Simulation summary

SnAgCu2 (Fm-3m) (+0.75% (001) biaxial strain) was studied in WC, where its volume per atom equals 15.4 Å³/atom.

Within GGA-PBEsol, RuCo7 (P4/mmm) is found to have a volume per atom of 10.7 Å³/atom.

tetragonal PbTiO3 (P4mm) (+2.4% biaxial strain in the (001) plane) was studied in MACE-MPA-0+D3(BJ) (machine-learned potential), where its volume per atom equals 12.9 Å³/atom. Measurements on unstrained PbTiO3 (P4mm) find a volume of 12.63 Å³/atom (diffraction).

zinc-blende AlP (F-43m) was studied in GFN1-xTB (tight binding), where its volume per atom equals 21.5 Å³/atom.